3C-SiC (F-43m), +3% uniaxial strain along [110], other dimensions held / DFT (PBEsol) / lowest optical phonon at the zone centre (negative if imaginary) 740.9 cm⁻¹ / mean electronic relative permittivity 7.170 / long-wavelength refractive index (mean over directions) 2.678 [experiment: unstrained SiC (F-43m): electronic permittivity = 6.52; unstrained SiC (β (zincblende), F-43m): refractive index = 2.63 (at 671 nm, lithium light)]
Sb7 Sn1 (R3m, #160) / r2SCAN+D3(BJ) / lowest optical phonon at the zone centre (negative if imaginary) 45.28 cm⁻¹
Al1 In1 N1 Sb1 (P3m1, #156), uniaxial [0001] strain of +1% / DFT (PBE) / lowest optical phonon at the zone centre (negative if imaginary) 62.72 cm⁻¹
Bi2 La1 Li3 (P-3m1, #164), +2% biaxial strain parallel to (0001), zero out-of-plane strain / PBE+D3(BJ) / lowest optical phonon at the zone centre (negative if imaginary) 62.27 cm⁻¹
arsenic triiodide (R-3, #148), external pressure of 2 GPa / DFT-LDA / lowest optical phonon at the zone centre (negative if imaginary) 49.78 cm⁻¹
As1 Ca1 I1 Mg1 (Pmm2, #25) / MACE-MPA-0 (machine-learned potential) / lowest optical phonon at the zone centre (negative if imaginary) 32.54 cm⁻¹
Ba2 O6 Sn1 Ti1 (P4/mmm, #123), +4.5% biaxial strain parallel to (001), zero out-of-plane strain / DFT (PBE) / lowest optical phonon at the zone centre (negative if imaginary) -355.5 cm⁻¹
Ba1 Ca1 Cu2 O4 (Amm2, #38) / MACE-MPA-0 (machine-learned potential) / lowest optical phonon at the zone centre (negative if imaginary) -136.7 cm⁻¹
Al2 As1 Sb1 (P-4m2, #115) / DFT-LDA / lowest optical phonon at the zone centre (negative if imaginary) 75.90 cm⁻¹
Al1 Ga1 N2 (R3m, #160) / r2SCAN meta-GGA / lowest optical phonon at the zone centre (negative if imaginary) 186.5 cm⁻¹
MgSnN2 (P3m1) / DFT (PBEsol) / lowest optical phonon at the zone centre (negative if imaginary) 125.2 cm⁻¹
Mg1 Ni2 O3 (P-3m1, #164), (0001) in-plane biaxial strain of -2% / rigid-ion Morse (force field) / lowest optical phonon at the zone centre (negative if imaginary) 156.7 cm⁻¹
As1 Ca4 Sb1 (I4mm, #107) / PBE+D3 / lowest optical phonon at the zone centre (negative if imaginary) 78.84 cm⁻¹
Al2 N1 P1 (R3m, #160), uniaxial [1-100] strain of +2% / PET-MAD-S 1.6 (machine-learned potential) / lowest optical phonon at the zone centre (negative if imaginary) 166.4 cm⁻¹
wurtzite CuI (P63mc) / DFT (PBE) / lowest optical phonon at the zone centre (negative if imaginary) 41.30 cm⁻¹
lanthanum dihydride (Fm-3m, #225), in the unit cell of LuH<sub>2</sub> / optB88-vdW / lowest optical phonon at the zone centre (negative if imaginary) 1221 cm⁻¹
Ga1 In2 Sb3 (Imm2, #44) / PET-OMat-S (machine-learned potential) / lowest optical phonon at the zone centre (negative if imaginary) 35.81 cm⁻¹
hexagonal sodium antimonide, uniaxial [1-100] strain of +3% / DFT (PBEsol) / lowest optical phonon at the zone centre (negative if imaginary) 41.64 cm⁻¹
Nb1 Zn2 (Fd-3m, #227) / DFT (PBE) / lowest optical phonon at the zone centre (negative if imaginary) 90.41 cm⁻¹
Hf1 O8 Ti1 Zr2 (C222, #21) / DFT (PBEsol) / lowest optical phonon at the zone centre (negative if imaginary) 91.93 cm⁻¹
As1 In2 P1 (P3m1, #156) / PBE+D3(BJ) / lowest optical phonon at the zone centre (negative if imaginary) 42.11 cm⁻¹
SC16 gallium arsenide, external pressure of 1 GPa / PET-OMat-S (machine-learned potential) / lowest optical phonon at the zone centre (negative if imaginary) 61.64 cm⁻¹
AlInN2 (Cmmm), on the lattice of ScInN2 / DFT (PBEsol) / lowest optical phonon at the zone centre (negative if imaginary) -233.6 cm⁻¹
In8As5Sb3 (Pmm2), Pmm2 order with 54% unlike pairs / PET-OMat-S (machine-learned potential) / lowest optical phonon at the zone centre (negative if imaginary) 31.76 cm⁻¹
Co1 Mn1 Ni3 Pd3 (P-4m2, #115) / SevenNet-l3i5 (machine-learned potential) / lowest optical phonon at the zone centre (negative if imaginary) 93.03 cm⁻¹
Ba2HgZnO4 (P4/mmm) / MACE-MPA-0 (machine-learned potential) / lowest optical phonon at the zone centre (negative if imaginary) 45.48 cm⁻¹
Al1 N2 Sc1 (Pna2<sub>1</sub>, #33), (100) in-plane biaxial strain of -2.25% / r2SCAN meta-GGA / lowest optical phonon at the zone centre (negative if imaginary) 136.7 cm⁻¹ / mean electronic relative permittivity 5.395 / long-wavelength refractive index (mean over directions) 2.323
Cd1 Cu3 O4 (Pm-3m, #221) / revPBE / lowest optical phonon at the zone centre (negative if imaginary) 101.0 cm⁻¹
Ca2 H6 Pb1 (P-3m1, #164) / SevenNet-0 (machine-learned potential) / lowest optical phonon at the zone centre (negative if imaginary) 56.38 cm⁻¹
InGaAlSb3 (P3m1), +2.4% uniaxial strain along [11-20] / MACE-MPA-0 (machine-learned potential) / lowest optical phonon at the zone centre (negative if imaginary) 38.13 cm⁻¹
NiAs-type manganese selenide / DFT (PBE) / lowest optical phonon at the zone centre (negative if imaginary) 82.97 cm⁻¹
Cd3 Se4 Zn1 (Pm, #6), external pressure of 8 GPa / DFT-LDA / lowest optical phonon at the zone centre (negative if imaginary) -29.32 cm⁻¹